Task: estimate the MACE-MPA-0 (machine-learned potential) result for a neutral Ti-on-Ni antisite (next to 12 Ni) in TiNi7 (space group Fm-3m) (32-atom cell, Ti-rich).
Answer: ΔEf -2.76 eV

Task: estimate the PBEsol+DMFT result for a neutral Au vacancy (site 2 of 3) in CrAu3 (space group I4/mmm) (32-atom cell).
Answer: largest paramagnetic-state d-shell local moment at long times 4.478 Bohr magnetons and maximum equal-time d-shell moment 4.542 Bohr magnetons

Task: estimate the MACE-MPA-0 (machine-learned potential) result for a neutral Ni-on-Cu antisite defect (site 2 of 3) in AlCu3Ni4 (space group Pmm2) (32-atom supercell, referenced to the pure elements).
Answer: ΔEf -0.29 eV

Task: estimate the DFT-LDA result for NaBaSrO6I (space group F-43m) (remark: doubtful: the cell and its end members may not have kept one structure).
Answer: ΔE_mix vs. Fm-3m NaBa2O6I and Fm-3m NaSr2O6I 5.973 meV atom⁻¹

Q: What does GGA-PBEsol give for the (001) surface of MgPdY (space group Pnma) (thickness t = 4.3 Å) (remark: doubtful)?
A: The electronic density of states near the Fermi level (within about 0.2 eV) is 0.506 states/eV per atom.

Task: estimate the r²SCAN result for a neutral Fe vacancy (next to 4 Ni, 4 Pd and 4 Pt) in Fe2Pt2PdNi3 (space group P4mm) (32-atom cell, from the pure elements) (remark: doubtful: it includes the strain energy of another functional's geometry).
Answer: ΔEf 1.31 eV

Task: estimate the vdW-DF3-opt2 result for Cd3Ga4InZn4 (space group I4mm).
Answer: volume 19.1 A^3/atom

Task: estimate the DFT-LDA result for Cs2KIrH6 (space group Fm-3m) (remark: doubtful: it includes the strain energy of another functional's geometry).
Answer: ΔHf -0.49 eV/atom

Q: What does MACE-MPA-0 (machine-learned potential) give for cadmium oxide (CdO) (space group P63/m)?
A: The volume is 20.6 A^3/atom.
Experimentally, CdO (Fm-3m) has a volume of 12.95 Å³/atom (diffraction).

Q: What does vdW-DF2 give for a two-dimensional structure of zirconium trisulfide (ZrS3)?
A: The electron affinity χ is 5.07 eV.

Q: What does r²SCAN give for zinc diarsenide (ZnAs2) (space group P43212)?
A: The volume is 23.3 A^3/atom.
In the lab, ZnAs2 (P21/c) shows a volume of 23.29 Å³/atom (diffraction).

Q: What does r²SCAN give for a neutral Ag-on-Y antisite defect in AgPtY2 (space group P4/mmm) (periodic cell with 32 atoms)?
A: The electronic density of states near the Fermi level (within about 0.4 eV) is 0.605 states/eV per atom.